DFT results

Q: What does SevenNet-0 (machine-learned potential) give for AlB2-type scandium diboride (uniaxial strain ε = +1.5% along [0001])?
A: The volume is 10.2 Å³ per atom.
Experiment gives unstrained ScB2 (P6/mmm) a volume of 10.08 Å³/atom (diffraction).

Q: What does PET-OMAD-S (machine-learned potential) give for Ca2CuSi (Fm-3m)?
A: The volume is 21.5 Å³ per atom.

Q: What does r²SCAN+D3(BJ) give for HfSn3S3Se5 (P3m1) (+0.5% uniaxial strain along [11-20])?
A: The volume is 24.9 Å³ per atom.

Q: What does DFT (PBEsol) give for CsTlI2 (R3m)?
A: The volume is 47.5 Å³ per atom.

Task: estimate the DFT (PBEsol) result for Cd2ZnSTe2 (I-4m2).
Answer: volume 28.8 Å³ per atom

Q: What does PET-OMat-S+D3(BJ) (machine-learned potential) give for Al5Ga2As7 (R3m)?
A: The volume is 22.8 Å³ per atom.

Task: estimate the optB88-vdW result for ordered Sn0.75Ge0.25O2 (Immm).
Answer: volume 11.8 Å³ per atom

Q: What does DFT (PBEsol) give for ordered Cs0.5Na0.5MgSb0.75As0.25 (I4mm)?
A: The volume is 32.1 Å³ per atom.

Task: estimate the DFT (r2SCAN) result for germanium-III.
Answer: volume 20.9 Å³ per atom
Experiment gives Ge (P43212) a volume of 20.45 Å³/atom (diffraction).

Q: What does MACE-MPA-0 (machine-learned potential) give for ordered Cd0.2Hg0.4Zn0.4Se (I-4m2)?
A: The volume is 27.7 Å³ per atom.

Task: estimate the rVV10 result for BiCa4S2Br (I4/mmm).
Answer: volume 27.6 Å³ per atom

Task: estimate the DFT (PBEsol) result for PbMg2S3 (P-3m1) (under biaxial strain of -1% in the (0001) plane).
Answer: volume 19.8 Å³ per atom

Q: What does vdW-DF2 give for Mg2Rb2H4ClF (I4/mmm)?
A: The volume is 16.8 Å³ per atom.

Q: What does DFT (r2SCAN) give for GaKAsH (P3m1)?
A: The volume is 21.2 Å³ per atom.

Task: estimate the CHGNet 0.3.0 (machine-learned potential) result for GaCo2Fe (Fm-3m) (uniaxial strain ε = +1.5% along [111]).
Answer: volume 11.8 Å³ per atom
Experiment gives unstrained GaCo2Fe (Fm-3m) a volume of 11.80 Å³/atom (diffraction).

Q: What does DFT (PBEsol) give for InKH2 (Cmcm) (remark: doubtful: two programs disagree under PBEsol)?
A: The volume is 20.9 Å³ per atom.